Computed values

Compound; Space group; Theory; Calculated bandgap [eV]; lab value
Mn23B6 (manganese boride); #225; r²SCAN; 0.00; -
SnSb2Te3; P-3m1; HSE; 0.00; -
Ca2MgSi2O7; #113; HSE; 6.28; optical gap = 7.0 eV (roughly, between 10 K and room temperature, from the excitation spectra of Eu²⁺)
AgMg2AlSe4; Pmn21; HSE; 3.01; -
Nb-Rh-Pt compound NbRh4Pt4; #139; r²SCAN; 0.00; -
ScSbTe; #129; HSE; 0.00; -
KSnSb (potassium tin antimonide); #186; HSE; 0.70; optical gap = 0.54 eV (from a Tauc plot for an indirect gap, at an unstated temperature, by diffuse reflectance)
Ca3Au2Ge3 (calcium gold germanide); #63; HSE; 0.00; -
Li2GeO3; #36; HSE; 5.67; optical gap = 6.0 eV
Al8As7P; #216; HSE; 2.03; -
CaTiGeO5; #15; HSE; 4.48; -
NaScHfO4 (sodium scandium hafnium oxide); #26; HSE; 5.83; -
zircon-type HfSiO4; -; r²SCAN0; 8.48; HfSiO4 (amorphous): band gap = 6.0 eV
Ag2BeSnTe4; I-42m; HSE; 0.28; -
Ca-Ag compound CaAg; #63; r²SCAN; 0.00; -
Ca2ZrSi4O12; P21/m; HSE; 6.74; -
Ca3Co2O7 (calcium cobalt oxide); #36; HSE; 1.69; -
Mg2Cu3Zn; R-3m; r²SCAN; 0.00; -
SiSb; P-6m2; HSE; 1.60; -
LiAgF2 (lithium silver fluoride); #12; r²SCAN; 2.20; -
hauerite (MnS2); Pa-3; HSE; 2.21; band gap = 2.0 eV (approximate value quoted from Zhou et al.)
Ag6VF12 (silver vanadium fluoride); #2; r²SCANh; 1.22; -
RbInTe2; I4/mcm; G0W0 with spin-orbit coupling; 2.10; -
In2SnO5 (indium tin oxide); #58; HSE; 2.62; -